## GeSi2N4 [R3m]
GFN1-xTB (tight binding) results
remark: doubtful
hole effective mass m_h* harmonically averaged over directions: 3.005 m_e

## ordered HgSe0.8Te0.2 [I-4m2, tetragonal], +2% uniaxial strain along [001]
PBEsol results
atomic volume: 30.0 A^3/atom

## B2NP [P3m1, trigonal]
PET-OMAD-S (machine-learned potential) results
bulk modulus K: 214 GPa

## CoMgO2 [Pmmm, orthorhombic]
LDA results
atomic volume: 8.8 A^3/atom

## CaTi2S4 [Fd-3m]
LDA results
highest spin moment of any atom: 0.483 μB

## ordered TiVSi1.5Ge0.5 [Pm, monoclinic], +2.4% uniaxial strain along [100], other dimensions held
PBE results
electronic DOS in a window of about ±0.2 eV centered on the Fermi energy: 0.729 states/eV per atom
elastic strain energy: 7.019 meV atom⁻¹
uniaxial stress (tension positive): 6.425 GPa

## Ru2ScRbO6 [P4/mmm, tetragonal]
PBE results
formation energy: -1.42 eV per atom

## InAgNi [P3m1, trigonal], -1% uniaxial strain along [1-100]
CHGNet 0.3.0 (machine-learned potential) results
elastic strain energy: -0.153 meV atom⁻¹
uniaxial stress (tension positive): 0.139 GPa

## Pb4SSeTe2, sheet
HSE06 results
computed minimum direct energy gap: 0.839 eV

## MoNb [Cmmm, orthorhombic]
r2SCAN results
formation energy: -0.08 eV per atom

## Ca [Im-3m]
PET-OMAD-S (machine-learned potential) results
Voigt–Reuss–Hill shear modulus: 7.58 GPa
Young's modulus (Voigt–Reuss–Hill average): 19.87 GPa
C11: 20.31 GPa
C12: 16.03 GPa
C44: 16.39 GPa
Voigt-Reuss-Hill Poisson ratio ν_VRH: 0.310
measured: Ca (Fm-3m): shear modulus = 7.38 GPa, Poisson's ratio = 0.31 (348 K); Ca (fcc, Fm-3m): Young's modulus = 20 GPa

## Cd3In [Pm-3m, cubic], on the lattice of NbCd3
r2SCAN results
electronic DOS in a window of about ±0.2 eV centered on the Fermi energy: 0.277 states/eV per atom
average Fermi velocity: 15.72 10⁵ m/s
Voigt–Reuss–Hill shear modulus: 15.51 GPa
Young's modulus (Voigt–Reuss–Hill average): 44.47 GPa
C11: 166.2 GPa
C12: 83.96 GPa

## barium carbonate (BaCO3) [P6_3/mmc, hexagonal]
MACE-MPA-0 (machine-learned potential) results
formation energy: -2.35 eV per atom
measured: BaCO3 (SOL-A): formation enthalpy = -1216.3 kJ/mol (298.15 K)

## MnS [R-3m]
PBE results
C44: 41.13 GPa
highest spin moment of any atom: 4.145 μB
Voigt-Reuss-Hill Poisson ratio ν_VRH: 0.273
polycrystalline longitudinal sound velocity: 5.586 km/s
aggregate shear-wave velocity V_S: 3.121 km/s
Debye temperature (elastic): 403.2 K
measured: MnS (Fm-3m): Debye temperature = 299 K (diffraction, divalent-ion scattering factors, X-ray Debye-Waller factors); MnS (α, Fm-3m): ordered moment = 5 μB (for Mn, low temperature, neutron diffraction)

## MgHg2PAs [P3m1]
LDA results
atomic volume: 20.8 A^3/atom

## cubic iron(III) fluoride [Pm-3m, cubic]
r2SCAN results
atomic volume: 14.4 A^3/atom
measured: FeF3 (R-3c): volume = 12.98 Å³/atom (diffraction)

## ScYSi2O7 [C2, monoclinic], -1% uniaxial strain along [100]
PBEsol results
atomic volume: 12.1 A^3/atom

## PtTiS2Se2 [Pm, monoclinic]
PBE+D3(BJ) results
Voigt–Reuss–Hill shear modulus: 29.01 GPa
Young's modulus (Voigt–Reuss–Hill average): 71.95 GPa
Voigt-Reuss-Hill Poisson ratio ν_VRH: 0.240

## BaCuIrAs2 [I-4m2]
r2SCAN results
electronic DOS in a window of about ±0.4 eV centered on the Fermi energy: 0.621 states/eV per atom

## C40 chromium disilicide, -2.25% biaxial strain in the (0001) plane
PBE results
frequency of the lowest Γ-point optical mode (negative values denote imaginary frequencies): 205.6 cm⁻¹

## GaScN2 [Cm], on the lattice of GaAlN2
PBEsol results
remark: doubtful
hole effective mass m_h* harmonically averaged over directions: 1.776 m_e

## Ti2BiKO6 [Pmm2, orthorhombic], on the lattice of KBiZr2O6
RPBE results
computed E_g: 2.43 eV
measured: unstrained K0.5Bi0.5TiO3 (alloy, P4mm): optical gap = 3.01 eV (ceramic, direct, (αhν)^2 plot, UV-visible Tauc plot)

## sodium lanthanum titanate (NaLaTi2O6) [P4/mmm, tetragonal], -2.4% uniaxial strain along [010]
PBE results
computed minimum direct energy gap: 2.074 eV

## Ta2Zr [I4/mmm, tetragonal]
PBE results
electronic DOS in a window of about ±0.2 eV centered on the Fermi energy: 1.287 states/eV per atom

## Ge2Sn3SiN8 [Pm], -1.5% biaxial strain in the (100) plane
r2SCAN results
average electron effective mass: 0.22 m_e

## NbTi4CrN6 [P-3m1, trigonal]
LDA results
net magnetization: 0.16 μ_B/atom

## NiPtGeSi [Pm, monoclinic]
PBE results
unit cell dimension a: 5.474 angstrom
b-axis lattice constant: 3.555 angstrom
lattice parameter c: 5.998 angstrom
D_calc: 10.09 g/cm^3
average distance from each atom to its closest neighbor: 2.384 angstrom
lattice parameter β (conventional cell): 90.24 °

## AlPO4 [I-4], +1.2% uniaxial strain along [110]
AM05 results
remark: without LO-TO splitting
highest-frequency Γ mode without LO–TO splitting: 1058 cm⁻¹

## alpha-silicon nitride, at 3 GPa
HSEsol results
computed E_g: 5.98 eV
measured: Si3N4 (P31c) at ambient pressure: optical gap = 5.6 eV (powder, diffuse reflectance edge)

## PbCd2SSe2 [P-3m1]
PBE results
bulk modulus K: 58 GPa

## SrNi2Ag3 [P6/mmm]
PBEsol results
formation energy: 0.01 eV per atom

## In3Mg [Pm-3m, cubic]
PBEsol results
formation energy: -0.06 eV per atom